Calculated properties

r2SCAN run on Ta₄AlC₃ MAX phase finished: bulk modulus = 249 GPa; vs measured: bulk modulus = 260 GPa
r2SCAN run on monoclinic Ca₅SnBr₆ [C2/m] finished: electronic permittivity by r2SCAN = 4.40
r2SCAN run on monoclinic Ca(ClO₄)₂ [C2/m] finished: formation energy = -0.67 eV/atom; vs measured: Ca(ClO4)2 (Pbca): formation enthalpy = -176.09 kcal/mol (298 K)
r²SCAN+U+rVV10 run on orthorhombic MnTiBr₅ [C222₁] finished: density = 4.36 g/cm³, energy above competing phases = 46 meV/atom
r2SCAN run on tetragonal VN₂ [I4/mcm] finished: density = 5.76 g/cm³, energy above competing phases = 426 meV/atom, cohesive energy = 5.23 eV/atom, states at Fermi level = 0.13 per eV per atom
r²SCAN+rVV10 run on orthorhombic SnS [Ama2] finished: volume = 24.4 Å³/atom; vs measured: SnS (Pnma): volume = 24.54 Å³/atom (diffraction)
r²SCANh run on rhombohedral NaBa₃BiO₆ [R-3c] finished: volume = 17.2 Å³/atom
optB86b-vdW run on PbO [R3] finished: density = 9.28 g/cm³, energy above competing phases = 26 meV/atom; vs measured: PbO (litharge, tetragonal, P4/nmm): density = 9.14 g/cm³ (specific gravity)
PBE run on orthorhombic CsCu₂NbSe₄ [Ama2] finished: formation energy = -0.78 eV/atom
r2SCAN run on iseite (Mn₂Mo₃O₈) finished: density = 5.90 g/cm³, energy above competing phases = -56 meV/atom, cohesive energy = 5.65 eV/atom; vs measured: density = 5.75 g/cm³ (pycnometry)
r²SCAN+D4 run on α-ZrNI [Pmmn] finished: density = 5.22 g/cm³; vs measured: density = 5.31 g/cm³ (FeOCl type, X-ray density, X-ray powder diffraction)
r2SCAN run on w-BN finished: shear modulus = 405 GPa, Young's modulus = 903 GPa; vs measured: BN (cubic, F-43m): shear modulus = 409 GPa; BN (hexagonal, P63/mmc): Young's modulus = 85.5 GPa (ceramic, 298 K, hot-pressed, parallel to pressing direction)